HSE06 gives ordered PbS$_{0.2}$Se$_{0.2}$Te$_{0.6}$ (R3m) a formation energy of -0.50 eV/atom. Measurements on HfO3Pb (perovskite, Pbam) find a band gap of 3.4 eV (optical measurement). vdW-DF-C09 predicts that HfO$_3$Pb (R3c) has a calculated band gap of 2.98 eV. PBEsol predicts that ordered In$_{0.8}$Ga$_{0.2}$P$_{0.6}$Sb$_{0.4}$ (R3m) has a volume of 27.8 Å³/atom. LDA gives Na$_2$Rb$_2$Se$_4$Ti (C222) a formation energy of -1.15 eV/atom.